With r²SCAN, we obtain for Ca3Pd2Au(110) [P4/mmm] (d_slab = 4.9 Å) a calculated VBM–CBM gap of 0.00 eV.
Calculations on Ti2V2GaS8(110) [Imm2] (d_slab = 14.5 Å) with GGA-PBEsol yield a calculated VBM–CBM gap of 0.00 eV.
Calculations on the (100) surface of Pd3InSn2 [Cmcm] (12.2 Å film) with HISS yield a calculated VBM–CBM gap of 0.00 eV.
Calculations on Ir4Cu [I4/m] with r²SCAN yield a calculated VBM–CBM gap of 0.00 eV.
Calculations on Ba2Sr2N2FBr [P2/m] with WC yield a calculated VBM–CBM gap of 1.32 eV.
Calculations on Ga2Al3P5(100) [C2] (d_slab = 8.6 Å) with HSE yield a calculated VBM–CBM gap of 1.19 eV.
With HSE, we obtain for the (100) surface of Ga5P3As2 [Imm2] (3.9 Å film) a calculated VBM–CBM gap of 2.50 eV. Measurements on bulk GaAs0.4P0.6 (alloy, F-43m) find a band gap of 2.1 eV (300 K).
Calculations on Mg2In7 [P-31m] with BEEF-vdW yield a calculated VBM–CBM gap of 0.00 eV.
Calculations on the (100) surface of RbCa2Cl5 [Immm] (4.2 Å film) with r²SCAN yield a calculated VBM–CBM gap of 5.49 eV.
Calculations on the (010) surface of In2Al3As5 [Cm] (8.3 Å film) with HISS yield a calculated VBM–CBM gap of 2.10 eV.
With GGA-PBEsol, we obtain for HgAlBSnO6 [R3] a calculated VBM–CBM gap of 1.29 eV.
Calculations on BaSrAgB2S6 [Cm] with HSE yield a calculated VBM–CBM gap of 0.00 eV.
With HISS, we obtain for YPt3As(100) [I4mm] (d_slab = 10.0 Å) a calculated VBM–CBM gap of 0.00 eV.
With HSE, we obtain for Rh2Co(10-10) [P-3m1] (d_slab = 9.1 Å) a calculated VBM–CBM gap of 0.00 eV.
Calculations on the (101) surface of VRh [P4/mmm] (8.7 Å film) with rev-vdW-DF2 yield a calculated VBM–CBM gap of 0.00 eV.
With r²SCAN, we obtain for CaLa2RhS4O2 [P-1] a calculated VBM–CBM gap of 0.00 eV.
Calculations on NbAu4 [I4/m] with PBEsol+DMFT yield a calculated VBM–CBM gap of 0.00 eV.
With MS-B86bl, we obtain for MgZrSb [I4/mmm] a calculated VBM–CBM gap of 0.00 eV.
With HSEsol, we obtain for Lu2Pt(010) [Pnma] (d_slab = 6.9 Å) a calculated VBM–CBM gap of 0.00 eV.
Calculations on BeZnMg6S8 [Amm2] with r²SCAN yield a calculated VBM–CBM gap of 3.99 eV.
Calculations on the (110) surface of LaYAuZn [P4mm] (10.2 Å film) with HSE yield a calculated VBM–CBM gap of 0.00 eV.
Calculations on Rb4PtAs2(11-20) [R-3m] (d_slab = 8.7 Å) with HSE yield a calculated VBM–CBM gap of 0.00 eV.
With MS2, we obtain for an isolated sheet of HfTe2 (hafnium(IV) telluride) [R-3m] (number of layers: 3) a calculated VBM–CBM gap of 0.00 eV.
With SCAN+rVV10, we obtain for ScTi2Sb [Cmcm] a calculated VBM–CBM gap of 0.00 eV.